Calculations on Y2ScAlO6 in C2/m with r²SCAN+D3(BJ)-ATM yield an atomic volume of 11.2 Å3/atom.

With HSE03, we obtain for orthorhombic Ca2Mg2AsS2Cl in Imm2 a calculated E_gap of 2.42 eV.

With r²SCAN+rVV10, we obtain for Ti2Au4Ni2B in I4/mmm a density of states within about 0.2 eV of the Fermi energy of 0.891 states/eV per atom, a near-E_F spin polarization of 14.02 % and a largest single-site spin moment (m_max) of 1.219 μB.

With DFT-r2SCAN, we obtain for rhombohedral BaTiO3 (remark: without LO-TO splitting) a maximum zone-center phonon frequency (no LO-TO splitting) of 543 cm^-1. Experiment gives BaTiO3 (R3m) a highest zone-centre phonon of 522 cm⁻¹ (single crystal, Raman scattering).

With DFT-r2SCAN, we obtain for tetragonal InGa2Al2P5 in I-4m2 (on the lattice of InGa2Al2As5) a mean nearest-neighbour distance of 2.478 Å and a mean distance d_avg of the 4 nearest atoms from the P site of 2.495 Å.

With DFT-r2SCAN, we obtain for BaTiPb2O6 in P4mm an atomic volume of 14.7 Å3/atom.

With HSEsol, we obtain for orthorhombic MoCuAl in Fmmm an atomic volume of 13.9 Å3/atom.

With SCAN, we obtain for tetragonal PtCu2Ga in P4/mmm a density of states within about 0.2 eV of the Fermi energy of 0.378 states/eV per atom and a mean carrier speed at the Fermi energy of 7.045 10⁵ m/s.